{"compound": "MnFe2Pt", "space_group": "P3m1", "method": "GGA-PBE", "density [g/cc]": 11.73}
{"compound": "ordered MgS0.5Se0.5", "space_group": "R3m", "method": "GGA-PBEsol", "density [g/cc]": 2.730, "average nearest-neighbor distance [Å]": 2.478, "unit-cell parameter a [Å]": 4.092, "c lattice constant [Å]": 20.09, "average nearest-neighbor distance at the 4-coordinate Mg site [Å]": 2.509}
{"compound": "Cd3Sn2CuO6", "space_group": "P4mm", "method": "rVV10", "density [g/cc]": 6.355, "average nearest-neighbor distance [Å]": 2.210, "unit-cell parameter a [Å]": 4.088, "c lattice constant [Å]": 11.48, "average nearest-neighbor distance at the 4-coordinate Cu site [Å]": 2.054}
{"compound": "WIrO4", "space_group": "P-6m2", "method": "PBE+D3(BJ)", "density [g/cc]": 10.23, "average nearest-neighbor distance [Å]": 2.074, "unit-cell parameter a [Å]": 2.885, "c lattice constant [Å]": 9.910, "average nearest-neighbor distance at the 6-coordinate Ir site [Å]": 2.080}
{"compound": "LaYO3", "space_group": "P3m1", "method": "GGA-PBE", "density [g/cc]": 6.032, "average nearest-neighbor distance [Å]": 2.356, "unit-cell parameter a [Å]": 3.813, "c lattice constant [Å]": 18.09, "mean distance between the Y site and its first-shell neighbors [Å]": 2.332}
{"compound": "ordered In0.75Al0.25Sb", "space_group": "R3m", "method": "GGA-PBE", "density [g/cc]": 5.130, "average nearest-neighbor distance [Å]": 2.798, "unit-cell parameter a [Å]": 4.615, "c lattice constant [Å]": 45.19, "mean distance between the Sb site and its first-shell neighbors [Å]": 2.822}
{"compound": "Y3AlO6", "space_group": "Cm", "method": "GGA-PBE", "density [g/cc]": 4.357, "average nearest-neighbor distance [Å]": 2.028, "unit-cell parameter a [Å]": 12.12, "unit-cell edge length b [Å]": 3.402, "c lattice constant [Å]": 7.547, "β angle of the conventional unit cell [degrees]": 107.3}
{"compound": "FePt2Cu", "space_group": "P4/mmm", "method": "GGA-PBEsol", "density [g/cc]": 15.74, "average nearest-neighbor distance [Å]": 2.633, "unit-cell parameter a [Å]": 3.895, "c lattice constant [Å]": 3.544, "average nearest-neighbor distance at the 12-coordinate Cu site [Å]": 2.673, "experiment": "density 15.21 g/cm³ (tulameenite), a = 3.891, c = 3.577 Å (X-ray diffraction)"}
{"compound": "FeSb2O4", "space_group": "P42/mbc", "method": "GGA-PBE", "density [g/cc]": 5.377, "average nearest-neighbor distance [Å]": 2.013, "unit-cell parameter a [Å]": 8.702, "c lattice constant [Å]": 5.928, "average nearest-neighbor distance at the 6-coordinate Fe site [Å]": 2.128, "experiment": "density 5.53 g/cm³ (schafarzikite, single crystal), a = 8.592, c = 5.905 Å (Pb3O4 type)"}
{"compound": "Ru3Ti", "space_group": "Immm", "method": "GGA-PBE", "density [g/cc]": 10.17, "average nearest-neighbor distance [Å]": 2.551, "unit-cell parameter a [Å]": 3.000, "unit-cell edge length b [Å]": 4.367, "c lattice constant [Å]": 8.750, "average nearest-neighbor distance at the 14-coordinate Ti site [Å]": 2.822}
{"compound": "SrBaRu2O6", "space_group": "P4/mmm", "method": "GGA-PBEsol", "density [g/cc]": 7.069, "average nearest-neighbor distance [Å]": 2.128, "unit-cell parameter a [Å]": 3.947, "c lattice constant [Å]": 7.886, "average nearest-neighbor distance at the 6-coordinate Ru site [Å]": 1.973}
{"compound": "boron monoarsenide", "space_group": "Fmm2", "method": "rev-vdW-DF2", "density [g/cc]": 3.782, "average nearest-neighbor distance [Å]": 1.955, "unit-cell parameter a [Å]": 3.393, "c lattice constant [Å]": 5.859, "average nearest-neighbor distance at the 3-coordinate As site [Å]": 1.956, "experiment": "BAs (F-43m): density 5.22 g/cm³"}
{"compound": "GaNbO2Se2", "space_group": "Cmmm", "method": "GGA-PBEsol", "density [g/cc]": 6.005, "average nearest-neighbor distance [Å]": 2.200, "unit-cell parameter a [Å]": 6.841, "unit-cell edge length b [Å]": 8.683, "c lattice constant [Å]": 3.282, "average nearest-neighbor distance at the 2-coordinate Ga site [Å]": 2.197}
{"compound": "tetragonal Ruddlesden-Popper Sr3Hf2O7", "space_group": "I4/mmm", "method": "GGA-PBEsol", "density [g/cc]": 7.005, "average nearest-neighbor distance [Å]": 2.176, "unit-cell parameter a [Å]": 4.086, "c lattice constant [Å]": 20.78, "average nearest-neighbor distance at the 6-coordinate Hf site [Å]": 2.050}
{"compound": "ZrSSe", "space_group": "P-6m2", "method": "PBE+D3(BJ)", "density [g/cc]": 4.879, "average nearest-neighbor distance [Å]": 2.640, "unit-cell parameter a [Å]": 3.599, "c lattice constant [Å]": 12.28, "average nearest-neighbor distance at the 6-coordinate Zr site [Å]": 2.640}
{"compound": "B2 RuTa", "space_group": "Pm-3m", "method": "GGA-PBEsol", "density [g/cc]": 15.15, "average nearest-neighbor distance [Å]": 2.718, "unit-cell parameter a [Å]": 3.138, "average nearest-neighbor distance at the 8-coordinate Ta site [Å]": 2.718, "experiment": "a = 3.187 Å (diffraction); RuTa (L1_0, P4/mmm): density 14.83 g/cm³"}
{"compound": "HfSi3C2Ge2", "space_group": "P3m1", "method": "GGA-PBEsol", "density [g/cc]": 5.322, "average nearest-neighbor distance [Å]": 2.139, "unit-cell parameter a [Å]": 3.630, "c lattice constant [Å]": 11.81, "average nearest-neighbor distance at the 4-coordinate Hf site [Å]": 2.172}
{"compound": "Ga4As3F3", "space_group": "C2", "method": "GGA-PBE", "density [g/cc]": 4.715, "average nearest-neighbor distance [Å]": 2.114, "unit-cell parameter a [Å]": 11.52, "unit-cell edge length b [Å]": 6.045, "c lattice constant [Å]": 6.218, "β angle of the conventional unit cell [degrees]": 114.2}
{"compound": "zinc gallium sulfide", "space_group": "I-42m", "method": "GGA-PBE", "density [g/cc]": 3.653, "average nearest-neighbor distance [Å]": 2.336, "experiment": "ZnGa2S4 (phase not stated): density 3.8 g/cm³ (defect chalcopyrite structure uncertain)"}
{"compound": "InSn", "space_group": "P63/mmc", "method": "GGA-PBE", "density [g/cc]": 6.442, "average nearest-neighbor distance [Å]": 3.123, "unit-cell parameter a [Å]": 4.601, "c lattice constant [Å]": 6.566, "average nearest-neighbor distance at the 8-coordinate In site [Å]": 3.163}
{"compound": "MoTaSe4", "space_group": "P-6m2", "method": "PBE+D3(BJ)", "density [g/cc]": 8.007, "average nearest-neighbor distance [Å]": 2.560, "unit-cell parameter a [Å]": 3.352, "c lattice constant [Å]": 12.64, "average nearest-neighbor distance at the 6-coordinate Ta site [Å]": 2.580}
{"compound": "ordered PbGe2.5Si2.5", "space_group": "P3m1", "method": "GGA-PBE", "density [g/cc]": 5.060, "average nearest-neighbor distance [Å]": 2.485, "unit-cell parameter a [Å]": 4.126, "c lattice constant [Å]": 20.43, "average nearest-neighbor distance at the 4-coordinate Pb site [Å]": 2.650}
{"compound": "Fe5Pd2PtNi2", "space_group": "P4mm", "method": "r²SCAN", "density [g/cc]": 10.44, "average nearest-neighbor distance [Å]": 2.584, "unit-cell parameter a [Å]": 2.658, "c lattice constant [Å]": 18.11, "average nearest-neighbor distance at the 12-coordinate Pd site [Å]": 2.671}
{"compound": "ZrCr4N5", "space_group": "I4/mmm", "method": "LDA", "density [g/cc]": 6.824, "average nearest-neighbor distance [Å]": 1.956, "unit-cell parameter a [Å]": 2.965, "c lattice constant [Å]": 20.43, "average nearest-neighbor distance at the 6-coordinate Cr site [Å]": 2.067}
{"compound": "Mn2SeTe", "space_group": "P-6m2", "method": "GGA-PBE", "remark": "not the ground state", "density [g/cc]": 6.212, "average nearest-neighbor distance [Å]": 2.738, "unit-cell parameter a [Å]": 3.997, "c lattice constant [Å]": 6.113, "average nearest-neighbor distance at the 8-coordinate Mn site [Å]": 2.841}
{"compound": "NaTaO3", "space_group": "R3c", "method": "r²SCAN", "density [g/cc]": 7.070, "average nearest-neighbor distance [Å]": 2.027, "unit-cell parameter a [Å]": 5.486, "c lattice constant [Å]": 13.62, "average nearest-neighbor distance at the 6-coordinate Na site [Å]": 2.508, "experiment": "NaTaO3 (perovskite type, Pnma): density 7.119 g/cm³ (X-ray cell volume)"}
{"compound": "Co4HfVSi4", "space_group": "Cmmm", "method": "GGA-PBE", "density [g/cc]": 7.392, "average nearest-neighbor distance [Å]": 2.345, "unit-cell parameter a [Å]": 5.187, "unit-cell edge length b [Å]": 9.639, "c lattice constant [Å]": 5.190, "average nearest-neighbor distance at the 16-coordinate V site [Å]": 2.932}
{"compound": "Pb3ZrNb2O9", "space_group": "P4mm", "method": "GGA-PBEsol", "density [g/cc]": 8.465, "average nearest-neighbor distance [Å]": 2.144, "unit-cell parameter a [Å]": 4.079, "c lattice constant [Å]": 12.29}
{"compound": "MnCrF4", "space_group": "Cmmm", "method": "GGA-PBEsol", "density [g/cc]": 4.050, "average nearest-neighbor distance [Å]": 2.024, "unit-cell parameter a [Å]": 6.644, "unit-cell edge length b [Å]": 6.721, "c lattice constant [Å]": 3.359, "average nearest-neighbor distance at the 6-coordinate Cr site [Å]": 2.071}
{"compound": "GaInN2", "space_group": "R3m", "method": "GGA-PBEsol", "density [g/cc]": 6.582, "average nearest-neighbor distance [Å]": 1.992, "unit-cell parameter a [Å]": 3.350, "c lattice constant [Å]": 16.55, "average nearest-neighbor distance at the 4-coordinate In site [Å]": 2.122}
{"compound": "Rb2La2Sb2O", "space_group": "Imm2", "method": "GGA-PBE", "density [g/cc]": 5.069, "average nearest-neighbor distance [Å]": 2.855, "unit-cell parameter a [Å]": 5.001, "unit-cell edge length b [Å]": 5.175, "c lattice constant [Å]": 17.93, "mean distance between the Rb site and its first-shell neighbors [Å]": 3.635}
{"compound": "Ge3CO8", "space_group": "C2", "method": "GGA-PBEsol", "density [g/cc]": 4.034, "average nearest-neighbor distance [Å]": 1.605, "unit-cell parameter a [Å]": 6.548, "unit-cell edge length b [Å]": 6.530, "c lattice constant [Å]": 6.891, "β angle of the conventional unit cell [degrees]": 90.68}